Calculated properties

| compound | space group | functional | volume [Å3/atom] | measured |
|---|---|---|---|---|
| ZnSO₄ | F4̄3m | r2SCAN | 20 | ZnSO4 (Pnma): volume 11.55 Å³/atom (diffraction) |
| MgH₂ | P6₃/mmc | r2SCAN | 9 | MgH2 (P42/mnm): volume 10.27 Å³/atom (diffraction) |
| Cs2MgPt2Se4 | Fmmm | HSEsol | 30 | - |
| TlAl₃Se₅ | R3m | HSEsol | 26 | - |
| NaScIn₂F₆ | Fm3̄m | PBE | 17 | - |
| SrBC2Br | P21 | r2SCAN | 17 | - |
| NaEuTi₂O₆ | P1 | r2SCAN | 12 | - |
| CsAgF₂ | I4/mcm | r2SCAN | 22 | - |
| KCuMnF₆ | P2/m | r2SCAN | 14 | - |
| Li₆SrON₂ | P3̄m1 | r2SCAN | 10 | - |
| TiAlGe | I4₁/amd | r2SCAN | 16 | - |
| CsHg₄Cl₅ | I4mm | r2SCAN+rVV10 | 31 | - |
| EuGd₃C₂Cl₃ | P2₁/m | PBE | 23 | - |
| Cu₂ZnTcO₆ | P1 | r2SCAN | 11 | - |
| K2Ti3F12 | I4mm | r2SCAN+U | 16 | - |
| Ag₂WO₄ | Cm | HSE06 | 14 | - |
| Cs₃Rb₂Br₂Cl₃ | P4/mmm | r2SCAN+rVV10 | 34 | - |
| RuGaAl | P4/nmm | r2SCAN | 14 | - |
| CrFeRhGe | I4̄m2 | r2SCAN | 13 | - |
| Sc4Ni5Bi4 | P-43m | PBE | 19 | - |
| CsMn2P2 | I4/mmm | PBE | 22 | volume 23.87 Å³/atom (diffraction) |
| NaRuO2 | Fd-3m | r2SCAN | 11 | NaRuO2 (R-3m): volume 10.84 Å³/atom (diffraction) |
| PrOS | Cmce | PBE | 19 | - |
| Mn₃Mo₂F₁₂ | R3̄ | r2SCAN | 14 | - |